Computed values

At the HSE level, IrSb (P63/mmc) (+2.4% uniaxial strain along [1-100]) shows a lowest Γ-point phonon frequency excluding acoustic modes (imaginary reported as negative) of 34.16 cm-1. At the GGA-PBEsol level, Si<sub>7</sub>C (No. 121) shows a Debye temperature Θ<sub>D</sub> from the average sound velocity of 693.5 K. At the PBE0 level, monoclinic HfO2 (P21/c) (-1.2% uniaxial strain along [100]) shows a calculated smallest direct gap of 6.545 eV. In the lab, unstrained HfO2 (monoclinic, P21/c) shows a smallest direct gap of 5.61 eV (powder, 300 K, diffuse reflectance). According to r2SCAN+D3(BJ), Ti<sub>3</sub>C<sub>2</sub>As (No. 194) has a cell volume per atom of 12.0 A^3/atom. According to HSE, Sn<sub>2</sub>Cd<sub>4</sub>SeTe<sub>5</sub> (No. 156) (in the unit cell of Sn<sub>2</sub>Ge<sub>4</sub>SeTe<sub>5</sub>) has a calculated bandgap energy of 0.00 eV. According to HSEsol+SOC, SbGeSi6 (R3) has a N(E) within ~0.2 eV of E<sub>F</sub> of 0.273 states/eV per atom. According to HISS, ZrNb<sub>2</sub>W<sub>3</sub> (No. 123) has a lowest Γ-point phonon frequency excluding acoustic modes (imaginary reported as negative) of 48.55 cm-1. According to PBEsol+D3(BJ)+SOC, GaAlPSb (P2221) (remark: doubtful: the gap is so narrow that the bands may be inverted) has an electron effective mass m* of 0.12 m_0. According to BLYP, NiSnO2 (P63/mmc) (remark: not the ground state; doubtful: it includes the strain energy of another functional's geometry) has a heat of formation of -0.73 eV atom⁻¹. According to MACE-MPA-0 (machine-learned potential), ZrWV2 (Fm-3m) has a lowest Γ-point phonon frequency excluding acoustic modes (imaginary reported as negative) of 144.5 cm-1. At the DFT-LDA level, WTa<sub>2</sub>Pt (No. 123) (in the unit cell of WMo<sub>2</sub>Pt) (remark: doubtful) shows a mean carrier speed at the Fermi energy of 4.799 10⁵ m/s and a single-crystal elastic constant C11 of 357.1 GPa. At the r²SCAN level, Sr<sub>2</sub>ZnAsBi (No. 11) shows an electron effective mass m* of 0.09 m_0. According to GGA-PBEsol, MgTe (R3m) (-1% biaxial strain in the (0001) plane) has a cell volume per atom of 33.0 A^3/atom. When unstrained MgTe (P63mc) is measured, the volume is 33.00 Å³/atom (diffraction). According to GGA-PBEsol, Fe<sub>5</sub>SiAs (No. 123) (biaxially strained by -1% in the (001) plane) has a relative change in the (001) interplanar spacing of 1.864 %. According to r²SCAN, CsAgH3 (I4/mmm) has a cell volume per atom of 18.6 A^3/atom. At the PBEsol+DMFT level, HfTiSi (P4/nmm) (+0.8% uniaxial strain along [110]) shows a largest paramagnetic-state d-shell local moment at long times of 0.277 Bohr magnetons, a largest instantaneous d-electron local moment of 1.652 Bohr magnetons and a quasiparticle mass renormalisation of 1.225. At the r²SCAN level, Ba<sub>2</sub>WO<sub>5</sub> (No. 62) (+2.4% uniaxial deformation along [100]) shows an elastic strain energy of 2.628 meV per atom and a uniaxial stress (tension positive) of 2.111 GPa. According to SevenNet-l3i5 (machine-learned potential), PdZnSb2 (P-3m1) has a single-crystal elastic constant C44 of 11.35 GPa, a ν<sub>VRH</sub> of 0.412, an aggregate compressional wave velocity V<sub>P</sub> of 3.395 km/s, a transverse acoustic velocity v<sub>T</sub> in polycrystalline form of 1.313 km/s and a Debye temperature Θ<sub>D</sub> from the average sound velocity of 158.0 K. At the evGW0@r2SCAN level, BeCdSSe (No. 26) shows a calculated bandgap energy of 3.41 eV. According to GGA-PBEsol, Sc<sub>4</sub>TiO<sub>8</sub> (No. 12) (+1.5% equibiaxial strain in (010), other strain components zero) has a lowest Γ-point phonon frequency excluding acoustic modes (imaginary reported as negative) of -198.4 cm-1, an average high-frequency dielectric constant of 4.831 and a directionally averaged long-wavelength refractive index of 2.198. At the GGA-PBEsol level, ScZrN (No. 187) shows a ρλ perpendicular to the c-axis of 25.64 10⁻¹⁶ Ω m², a ρλ along the c-axis of 72.96 10⁻¹⁶ Ω m², a ν<sub>VRH</sub> of 0.271, an aggregate compressional wave velocity V<sub>P</sub> of 6.365 km/s, a transverse acoustic velocity v<sub>T</sub> in polycrystalline form of 3.567 km/s and a Debye temperature Θ<sub>D</sub> from the average sound velocity of 474.6 K. According to GGA-PBEsol, WMoCuPt (No. 47) has a heat of formation of 0.03 eV atom⁻¹. According to SevenNet-l3i5 (machine-learned potential), Co<sub>4</sub>Rh (No. 87) (biaxially strained by +2% in the (001) plane) has an elastic strain energy of 2.996 meV per atom and a mean in-plane stress σ<sub>∥</sub> (positive = tensile) of 1.875 GPa. According to N12-SX, Ag<sub>2</sub>PbSnCl<sub>6</sub> (No. 146) has a calculated bandgap energy of 3.97 eV. At the r²SCAN level, pyrite-type SiO<sub>2</sub> (at 1.5 GPa) shows a lowest Γ-point phonon frequency excluding acoustic modes (imaginary reported as negative) of 346.1 cm-1, an average high-frequency dielectric constant of 3.727, a directionally averaged long-wavelength refractive index of 1.931 and a Δn (n<sub>e</sub> − n<sub>o</sub>) of 0.000. When SiO2 (amorphous) at ambient pressure is measured, the electronic permittivity is 2.1. When SiO2 (amorphous, fused silica glass) at ambient pressure is measured, the refractive index is 1.458 (at 589 nm). When SiO2 (phase not stated) at ambient pressure is measured, the size of the birefringence is 0.009. At the DFT-LDA level, CaHfSiO<sub>5</sub> (No. 15) shows a cell volume per atom of 12.1 A^3/atom. At the MACE-MPA-0 (machine-learned potential) level, Co<sub>2</sub>Al<sub>2</sub>Ge (No. 164) (remark: without LO-TO splitting) shows a highest optical phonon frequency at Γ of 331 cm-1. According to GW (G₀W₀@HSE06), Ga<sub>3</sub>AlAs<sub>2</sub>Sb<sub>2</sub> (No. 25) has a calculated smallest direct gap of 1.083 eV. According to r²SCAN, CaFeMnP<sub>2</sub> (No. 119) has a single-crystal elastic constant C33 of 88.88 GPa, a single-crystal elastic constant C44 of 75.38 GPa, a ν<sub>VRH</sub> of 0.178, an aggregate compressional wave velocity V<sub>P</sub> of 6.376 km/s, a transverse acoustic velocity v<sub>T</sub> in polycrystalline form of 3.991 km/s and a Debye temperature Θ<sub>D</sub> from the average sound velocity of 534.0 K. According to PBEsol+SOC, FeRh<sub>2</sub>In (No. 225) has a N(E) within ~0.2 eV of E<sub>F</sub> of 1.070 states/eV per atom, a maximum site-projected spin moment of 3.217 Bohr magnetons and a maximum absolute local orbital moment of 0.095 Bohr magnetons. According to GGA-PBEsol, LuAlTa<sub>2</sub>O<sub>8</sub> (No. 44) has a low-frequency dielectric constant of 67.5. According to rVV10, YSeI (No. 59) (biaxially strained by -3% in the (001) plane) has an elastic strain energy of 16.17 meV per atom and a mean in-plane stress σ<sub>∥</sub> (positive = tensile) of -2.473 GPa.